## Ni2InBi (Pmn21), +3.6% uniaxial strain along [010]
r2SCAN results
computed bandgap: 0.00 eV

## CdSe4Y2 (P-6m2), under 1.5 GPa
HSE06 results
computed bandgap: 1.72 eV

## MoTe2, sheet
HSE06 results
computed bandgap: 1.77 eV

## matlockite (PbFCl) (P4/nmm)
PBE results
computed bandgap: 3.46 eV
experiment: optical gap 4.59 eV (single crystal, transmission edge)

## AlBN2 (P-62m)
PBEsol results
computed bandgap: 2.59 eV

## Mo3Se2Te6W (Imm2), +0.75% shear deformation between [001] and [100]
PBE0 results
remark: doubtful: the k-points may have missed a band edge, or a crossing of bands
computed bandgap: 1.70 eV

## ordered WSe0.5Te1.5 (P3m1)
AM05 results
computed bandgap: 0.73 eV

## Ruddlesden-Popper Sr2SnO4 (I4/mmm)
HSE06@PBE results
computed bandgap: 4.52 eV
experiment: Sr2SnO4 (Cmce): optical gap 4.6 eV (roughly, at an unstated temperature, by optical absorption)